DFT results

Crystal & Space group & System & lab value & Functional & Remark & Result \\
\hline
antiperovskite MgCNi$_3$ & - & -3.6% biaxial strain in the (001) plane & - & PW91 & - & near-Fermi-level density of states (DOS, window half-width ≈ 0.2 eV) 0.816 states/eV per atom; E(ε) − E(0) 35.00 meV atom⁻¹; avg. in-plane stress (+ = tension) -14.97 GPa \\
CsCl-type ScRu & - & - & - & GGA-PBEsol & - & near-Fermi-level density of states (DOS, window half-width ≈ 0.2 eV) 0.903 states/eV per atom; average band velocity magnitude at E$_F$ 5.317 10⁵ m/s; ħω_p (directional average) 7.551 eV; direction-averaged ρλ 6.215 10⁻¹⁶ Ω m² \\
alpha-Ta & - & at 1.5 GPa & Ta (Im-3m) at ambient pressure: plasma energy 6.2 eV & optB88-vdW & - & near-Fermi-level density of states (DOS, window half-width ≈ 0.2 eV) 1.361 states/eV per atom; average band velocity magnitude at E$_F$ 5.936 10⁵ m/s; ħω_p (directional average) 8.959 eV; direction-averaged ρλ 4.154 10⁻¹⁶ Ω m² \\
LaNi2B2C & I4/mmm & - & - & GGA-PBEsol & - & near-Fermi-level density of states (DOS, window half-width ≈ 0.2 eV) 0.373 states/eV per atom; ħω_p (directional average) 4.671 eV; in-plane Drude plasma frequency 5.001 eV; ω$_p$ ∥ c 3.931 eV; direction-averaged ρλ 11.77 10⁻¹⁶ Ω m²; ρ$_{0λ}$ within the basal plane 9.945 10⁻¹⁶ Ω m² \\
B2 YAg & - & - & - & BLYP & - & near-Fermi-level density of states (DOS, window half-width ≈ 0.2 eV) 0.663 states/eV per atom; average band velocity magnitude at E$_F$ 5.368 10⁵ m/s \\
rock-salt HfN & - & - & shear modulus 174 GPa (rock salt), Young's modulus 464 GPa (NaCl type), C11 679 GPa (295 K, neutron scattering), C12 119 GPa (295 K, neutron scattering) & GGA-PBE & - & near-Fermi-level density of states (DOS, window half-width ≈ 0.2 eV) 0.310 states/eV per atom; average band velocity magnitude at E$_F$ 10.70 10⁵ m/s; arithmetic mean of the Voigt and Reuss shear moduli 159.5 GPa; VRH Young's modulus 400.3 GPa; C$_{11}$ 594.1 GPa; C$_{12}$ 111.0 GPa \\
NbRh3 & Pm-3m & - & - & SCAN & - & near-Fermi-level density of states (DOS, window half-width ≈ 0.2 eV) 0.488 states/eV per atom; average band velocity magnitude at E$_F$ 5.675 10⁵ m/s \\
Sn & P6$_3$/mmc & - & Sn (body-centred tetragonal, I41/amd): shear modulus 19 GPa; Sn (β, I41/amd): Young's modulus 50 GPa (298 K) & GGA-PBEsol & - & near-Fermi-level density of states (DOS, window half-width ≈ 0.2 eV) 0.051 states/eV per atom; arithmetic mean of the Voigt and Reuss shear moduli 22.24 GPa; VRH Young's modulus 56.79 GPa; C$_{11}$ 74.31 GPa; C$_{12}$ 29.78 GPa; C$_{13}$ 22.50 GPa \\
SrZn$_2$Sb$_2$ & P$\bar{3}$m1 & +3% biaxial strain in the (0001) plane & - & PBE+D3(BJ) & doubtful & near-Fermi-level density of states (DOS, window half-width ≈ 0.2 eV) 0.060 states/eV per atom \\
Ti$_2$Ag & I4/mmm & - & - & r²SCAN & - & near-Fermi-level density of states (DOS, window half-width ≈ 0.2 eV) 0.587 states/eV per atom; average band velocity magnitude at E$_F$ 3.716 10⁵ m/s; ħω_p (directional average) 3.955 eV; in-plane Drude plasma frequency 3.672 eV; ω$_p$ ∥ c 4.467 eV; direction-averaged ρλ 14.80 10⁻¹⁶ Ω m² \\
Pt & Fm$\bar{3}$m & +3% biaxial strain in the (001) plane, other dimensions held & unstrained Pt (Fm-3m): plasma energy 5.15 eV (Drude fit by eye to infrared optical constants), plasma energy 5.1 eV & LDA & - & near-Fermi-level density of states (DOS, window half-width ≈ 0.2 eV) 1.937 states/eV per atom; average band velocity magnitude at E$_F$ 3.949 10⁵ m/s; ħω_p (directional average) 8.354 eV; in-plane Drude plasma frequency 8.339 eV; ω$_p$ ∥ c 8.383 eV; direction-averaged ρλ 3.626 10⁻¹⁶ Ω m² \\
hcp Re & - & - & - & r²SCAN & - & near-Fermi-level density of states (DOS, window half-width ≈ 0.2 eV) 0.742 states/eV per atom; average band velocity magnitude at E$_F$ 5.279 10⁵ m/s \\
ZrLi & Pm$\bar{3}$m & - & - & GGA-PBE & - & near-Fermi-level density of states (DOS, window half-width ≈ 0.2 eV) 1.038 states/eV per atom; average band velocity magnitude at E$_F$ 3.211 10⁵ m/s \\
rock-salt HfC & - & +1% biaxial strain in the (110) plane, other dimensions held & - & GGA-PBEsol & - & near-Fermi-level density of states (DOS, window half-width ≈ 0.2 eV) 0.146 states/eV per atom; ħω_p (directional average) 3.539 eV; direction-averaged ρλ 27.18 10⁻¹⁶ Ω m²; E(ε) − E(0) 4.615 meV atom⁻¹; avg. in-plane stress (+ = tension) 5.943 GPa \\
AlB2-type ScB2 & P6/mmm & +1.5% shear strain between [11-20] and [1-100] & - & GGA-PBEsol & - & near-Fermi-level density of states (DOS, window half-width ≈ 0.2 eV) 0.307 states/eV per atom; average band velocity magnitude at E$_F$ 6.065 10⁵ m/s; ħω_p (directional average) 5.698 eV; direction-averaged ρλ 9.535 10⁻¹⁶ Ω m²; E(ε) − E(0) 1.591 meV atom⁻¹; shear stress σ$_s$ 3.483 GPa \\
ordered Hf$_{0.25}$Zr$_{0.5}$Ti$_{0.25}$N & P4/mmm & - & - & r²SCAN & - & near-Fermi-level density of states (DOS, window half-width ≈ 0.2 eV) 0.381 states/eV per atom; arithmetic mean of the Voigt and Reuss shear moduli 169.1 GPa; VRH Young's modulus 420.1 GPa; C$_{11}$ 588.2 GPa; C$_{12}$ 113.9 GPa; C$_{13}$ 113.6 GPa \\
face-centered cubic Al & - & -1.5% biaxial strain in the (001) plane & unstrained Al (Fm-3m): plasma energy 14.8 eV, plasma energy 15.3 eV (Drude fit to optical data), product of resistivity and mean free path 7.6 10⁻¹⁶ Ω m² (single crystal, by Fuchs' model, residual resistivity against thickness); unstrained Al (fcc, Fm-3m): plasma energy 14.75 eV (optical) & GGA-PBE & - & near-Fermi-level density of states (DOS, window half-width ≈ 0.2 eV) 0.382 states/eV per atom; average band velocity magnitude at E$_F$ 14.93 10⁵ m/s; ħω_p (directional average) 12.41 eV; in-plane Drude plasma frequency 12.31 eV; ω$_p$ ∥ c 12.61 eV; direction-averaged ρλ 5.076 10⁻¹⁶ Ω m² \\
Be & P6$_3$/mmc & +2.4% uniaxial strain along [0001] & - & PBE+D3(BJ) & - & near-Fermi-level density of states (DOS, window half-width ≈ 0.2 eV) 0.051 states/eV per atom \\
TaVN$_2$ & Imm2 & - & - & GGA-PBEsol & doubtful & near-Fermi-level density of states (DOS, window half-width ≈ 0.2 eV) 0.095 states/eV per atom \\
HfNbN & P4/nmm & on the lattice of TaNbN & - & GGA-PBEsol & - & near-Fermi-level density of states (DOS, window half-width ≈ 0.2 eV) 0.602 states/eV per atom; ħω_p (directional average) 4.511 eV; in-plane Drude plasma frequency 4.874 eV; ω$_p$ ∥ c 3.680 eV; direction-averaged ρλ 10.35 10⁻¹⁶ Ω m²; ρ$_{0λ}$ within the basal plane 9.174 10⁻¹⁶ Ω m² \\
LiGaGe & P6$_3$mc & - & - & r²SCAN & doubtful & near-Fermi-level density of states (DOS, window half-width ≈ 0.2 eV) 0.025 states/eV per atom \\
Hf & Im$\bar{3}$m & - & - & GGA-PBEsol & - & near-Fermi-level density of states (DOS, window half-width ≈ 0.2 eV) 1.758 states/eV per atom; average band velocity magnitude at E$_F$ 4.167 10⁵ m/s; total energy relative to the hexagonal close-packed (A3) phase 170.6 meV atom⁻¹ \\
ScLiGe & P6$_3$mc & - & - & GGA-PBE & - & near-Fermi-level density of states (DOS, window half-width ≈ 0.2 eV) 0.236 states/eV per atom \\
delta-TiH$_2$ & - & - & - & rSCAN & - & near-Fermi-level density of states (DOS, window half-width ≈ 0.2 eV) 0.546 states/eV per atom; average band velocity magnitude at E$_F$ 1.988 10⁵ m/s \\
LiCoTe$_2$ & R$\bar{3}$m & - & - & GGA-PBE & - & near-Fermi-level density of states (DOS, window half-width ≈ 0.2 eV) 0.490 states/eV per atom; average band velocity magnitude at E$_F$ 2.652 10⁵ m/s \\
Mo$_3$Al$_5$ & P4/mmm & on the lattice of Nb3Al5 & - & PW91 & - & near-Fermi-level density of states (DOS, window half-width ≈ 0.2 eV) 0.898 states/eV per atom \\
hexagonal close-packed Os & - & at 3 GPa & - & r²SCAN & - & near-Fermi-level density of states (DOS, window half-width ≈ 0.2 eV) 0.573 states/eV per atom; average band velocity magnitude at E$_F$ 8.228 10⁵ m/s \\
alpha-Sc & - & - & - & r²SCAN & - & near-Fermi-level density of states (DOS, window half-width ≈ 0.2 eV) 1.945 states/eV per atom; average band velocity magnitude at E$_F$ 2.341 10⁵ m/s \\
AsAlNP & Pmm2 & on the lattice of GaAlNP & - & rSCAN & - & near-Fermi-level density of states (DOS, window half-width ≈ 0.2 eV) 0.249 states/eV per atom; average band velocity magnitude at E$_F$ 6.416 10⁵ m/s \\
body-centered cubic W & - & - & plasma energy 6.41 eV (Drude fit by eye to infrared optical constants); W (Im-3m): product of resistivity and mean free path 10.1 10⁻¹⁶ Ω m² (film, by Fuchs' model, Fuchs-Sondheimer fit of resistivity against thickness) & r²SCAN & - & near-Fermi-level density of states (DOS, window half-width ≈ 0.2 eV) 0.391 states/eV per atom; average band velocity magnitude at E$_F$ 8.487 10⁵ m/s; ħω_p (directional average) 7.511 eV; direction-averaged ρλ 8.870 10⁻¹⁶ Ω m² \\
Ti$_2$CuAl & P4/mmm & - & - & GGA-PBEsol & - & near-Fermi-level density of states (DOS, window half-width ≈ 0.2 eV) 0.903 states/eV per atom; arithmetic mean of the Voigt and Reuss shear moduli 64.91 GPa; VRH Young's modulus 167.1 GPa; C$_{11}$ 184.2 GPa; C$_{12}$ 92.61 GPa; C$_{13}$ 110.9 GPa \\
CaGa2 & R-3m & - & - & GGA-PBEsol & - & near-Fermi-level density of states (DOS, window half-width ≈ 0.2 eV) 0.485 states/eV per atom; average band velocity magnitude at E$_F$ 7.013 10⁵ m/s \\